DFT-PBEsol predicts that Ru$_2$TaTi (P4/mmm, No. 123) has a density of states within about 0.2 eV of the Fermi energy of 0.857 states/eV per atom and a ⟨v$_F$⟩ of 3.083 10⁵ m/s.
In the lab, In0.4Ga0.6P (alloy, F-43m) shows an optical gap of 1.85 eV (approximate, 3.5-4 nm film made by ion implantation on GaP(111), optical absorption). revPBE gives Pb incorporated on the Ga sublattice (site 3 of 3) in ordered In$_{0.4}$Ga$_{0.6}$P (Cm, No. 8) (with 11.1% lead) a calculated max. energy gap near E$_F$ of 0.631 eV and a calculated occupied-unoccupied gap of 0.000 eV.
vdW-DF-cx predicts that Mo$_3$TaS$_8$ (P$\bar{6}$m2, No. 187) (remark: doubtful) has a density of states within about 0.4 eV of the Fermi energy of 0.174 states/eV per atom.
DFT-PBEsol predicts that neutral antisite C on the N sublattice in Ta$_4$CN (P$\bar{3}$m1, No. 164) (24-atom cell, chemical potentials of the pure elements) has a formation energy of 0.81 eV.
Measurements on In2Ge2O7 (C2/m) find a band gap of 4.43 eV. HSE06@PBE predicts that thortveitite-type In2Ge2O7 (C2/m) has a calculated energy gap of 3.76 eV.
In experiments on Ga2S3 (Cc), the volume is 21.34 Å³/atom (294 K, diffraction). MACE-MPA-0 (machine-learned potential) gives Ga2S3 (Imm2) an average volume per atom of 23.0 Å³/atom.
DFT (LDA) gives I incorporated on the Se sublattice (8-fold site) in Cu$_3$Se$_2$ (Cmm2, No. 35) (1-in-12 replacement) (remark: doubtful: it includes the strain energy of another functional's geometry) a substitutional energy of 0.15 eV.
DFT-PBEsol predicts that the (0001) surface of hexagonal close-packed yttrium (11.1 Å slab) has a surface energy of 1.11 J/m^2.
r2SCAN+D3(BJ) predicts that a sheet of Hf2SSe3 (Pm) (2 layers) has a m$_e$* of 0.39 m₀.
optB88-vdW predicts that Zr incorporated on the Ti sublattice in AlCuTi$_2$ (Cmmm, No. 65) (with 25% zirconium) has a density of states within about 0.4 eV of the Fermi energy of 0.953 states/eV per atom.
Measurements on Co (fcc, Fm-3m) find a work function of 5 eV. DFT-PBEsol predicts that the (110) surface of fcc cobalt (6.1 Å slab) has a work function φ of 4.62 eV.
Stillinger-Weber (force field) gives ordered HgSe$_{0.8}$Te$_{0.2}$ (I$\bar{4}$m2, No. 119) an average volume per atom of 29.2 Å³/atom.
DFT-PBE gives a (11-20) film of HfZr (about 10 Å thick, with Fe for the outermost Hf) a work function φ of 3.35 eV.
SevenNet-l3i5 (machine-learned potential) gives SnZrSi$_2$O$_8$ (Cm, No. 8) an enthalpy of formation of -2.49 eV/atom.
DFT (r2SCAN) gives a neutral vacancy on the S sublattice (site 2 of 4) in ordered Hf$_{0.75}$Zr$_{0.25}$S$_2$ (P$\bar{3}$m1, No. 164) (36 atoms/cell) (remark: doubtful: the moment doesn't fit the electron count, so bands are partly filled on this k-mesh) a calculated max. energy gap near E$_F$ of 0.945 eV and a calculated occupied-unoccupied gap of 0.000 eV.
DFT (r2SCAN) predicts that Ge incorporated on the Ga sublattice in GaIn$_2$Te$_2$Se (P3m1, No. 156) (1-in-4 replacement) has a unit cell dimension a of 4.256 Å, a unit-cell parameter c of 10.42 Å, a ⟨d$_{NN}$⟩ (dopant site, 6-fold coordination) of 2.964 Å and a change in average atomic volume of 0.031 %.